Calculated properties

ScGaWO6 (space group P-31c) by vdW-DF-cx (remark: doubtful) → me* 0.91 m_0
Ba4SiBr4 (space group C2/m) by PET-MAD-S 1.6 (machine-learned potential) (remark: without LO-TO splitting) → highest optical phonon frequency at Γ 228 cm⁻¹
NiPd7B4 (space group Cm), -2.4% uniaxial strain along [001], other dimensions held by r2SCAN meta-GGA → mean nearest-neighbor separation 2.046 Å, min. Ni–1NN distance 1.969 Å, longest Ni bond length in the first coordination shell 1.973 Å
TaW4CrN6 (space group P-6m2) by MACE-MPA-0 (machine-learned potential) → modulus of rigidity (Hill average) 154.1 GPa, Hill-averaged Young's modulus 406.0 GPa, elastic constant C11 610.0 GPa, elastic constant C12 307.6 GPa, elastic constant C13 215.5 GPa, elastic constant C33 644.2 GPa
InGaAs2 (space group P3m1), +2.4% biaxial strain in the (10-10) plane by GFN1-xTB (tight binding) → energy relative to the unstrained structure 9.108 meV/atom, ⟨σ∥⟩ (tension positive) 2.381 GPa
Zn3V2O8 (space group R-3m), (0001) in-plane biaxial strain of +1% by RS-DDH → calculated Eg (direct) 5.315 eV; vs expt.: unstrained Zn3V2O8 (Cmce): band gap 2.96 eV (powder, UV-vis absorption edge with integrating sphere)
NaAuC2 (space group P4/mmm), (001) in-plane biaxial strain of +1% by r2SCAN meta-GGA → energy relative to the unstrained structure 0.624 meV/atom, ⟨σ∥⟩ (tension positive) 0.543 GPa
Ta6Te (space group C2/c) by HSE06 hybrid DFT → enthalpy of formation 0.02 eV/atom
SrFeRuO6 (space group P312) by r2SCAN meta-GGA → mean atomic volume 13.1 Å^3/atom
Hf2Te (space group C2/m), (001) in-plane biaxial strain of +2% by GGA-PBEsol → mean atomic volume 23.7 Å^3/atom
Pt2Al (space group Pmma), (100) in-plane biaxial strain of -3% by MACE-MPA-0 (machine-learned potential) → mean atomic volume 14.6 Å^3/atom
AuSi4 (space group Ccce) by r2SCAN meta-GGA → enthalpy of formation 0.39 eV/atom
C4H20B4Cl2N2O6 (space group P-1), at 1 gigapascals by HSE06+D3 → calculated Eg (direct) 5.412 eV
Pd2GeS6 (space group C2/m) by HSE06+D3(BJ) → calculated Eg (direct) 1.379 eV, median optical excitation energy 3.150 eV
Co2Pt5Ge3Si5 (space group R3m) by GAM → mean atomic volume 16.0 Å^3/atom
NaInHfF6 (space group P312) by DD-r2SCANH → calculated bandgap energy 7.10 eV